r²SCAN+U+rVV10, corrected for spin-orbit coupling predicts that trigonal FeI2 (#164) has a formation energy of -0.41 eV per atom. When it is measured, the formation enthalpy is -113 kJ/mol (298 K). DFT-r2SCAN gives double perovskite Ca2InNbO6 (remark: of the electrons alone, at long wavelengths) a refractive index of 2.09 and a birefringence of 0.0271. BEEF-vdW predicts that monoclinic WCl4 (#12) has a volume of 26.2 Å³ per atom. r²SCAN+rVV10 predicts that cubic ZrW2O8 (#198) has a formation energy of -2.65 eV per atom. DFT-HSE06 gives monoclinic Na2In2GeSe6 (#9) a computed least direct gap of 2.50 eV. Measurements on it find a band gap of 2.47 eV (monoclinic). B3LYP predicts that rock salt NaF (#225) has a highest phonon at Γ with LO-TO splitting of 408 cm⁻¹ and a LO phonon at Γ of 408 cm⁻¹. In experiments on NaF (Fm-3m), the zone-centre LO phonon is 420 cm⁻¹ (rock salt). RPBE gives geikielite (MgTiO3) (R-3) a highest phonon at Γ with LO-TO splitting of 765 cm⁻¹. MS2 predicts that A15 Nb3Al has a net magnetic moment of 0.00 μB per atom. BLYP gives calcite-type CoCO3 a bulk modulus of 107 GPa. Measurements on CoCO3 (R-3c) find a bulk modulus of 125 GPa (calcite structure, powder, 300 K, high-pressure energy-dispersive XRD). DFT-r2SCAN predicts that cubic CeRu4P12 (#204) has a spin moment of Ce of 0.00 μB. r²SCAN0 predicts that B1 RbF (r²SCAN-relaxed geometry) has a computed least direct gap of 8.93 eV. Experimentally, it has a band gap of 10.3 eV. GLLB-SC gives FeGa3 (P42/mnm) (on the r2SCAN structure) a computed least direct gap of 1.16 eV.